crystal & symmetry & system & functional & remark & result & measured \\
\hline
Mo31SiO47N & P1 & - & r²SCAN+U & - & volume 12 Å³/atom & - \\
Al2N4W & #148 & - & r²SCAN+rVV10 & - & formation energy -1.1 eV/atom & - \\
Ba4MgO12Te2Zn & #166 & - & r²SCAN+rVV10 & - & shear modulus 75 GPa; Young's modulus 189 GPa & - \\
Ag3F12Zn4 & #204 & - & r²SCAN & the magnetic order is undecided & largest atomic moment 0.23 μB; magnetisation 0.05 T; size of the spin polarisation at Fermi level 100 %; lead of parallel spins over the best other order 0.0 meV per magnetic atom & - \\
LiInHfS4 & P4122 & - & r²SCAN+rVV10 & - & bulk modulus 60 GPa & - \\
B2 RuAl & Pm-3m & - & PBEsol & - & volume 13 Å³/atom & volume = 13.39 Å³/atom (diffraction) \\
CaGaN3Si & #9 & As_{Ga} & the study of a defect (r²SCAN, against HSE06's band edges) & - & defect's formation energy in mid-gap, under the growth that favours it 4.01 eV & - \\
Cr4Sb2O9 & C2/c & - & r²SCAN+U & - & mean surface energy of the equilibrium shape 0.90 J/m²; share of the equilibrium shape on its main form of face 52 %; flatness of the equilibrium shape 2.2; elongation of the equilibrium shape 1.01; formation energy of a 5 nm particle -1.944 eV per atom & - \\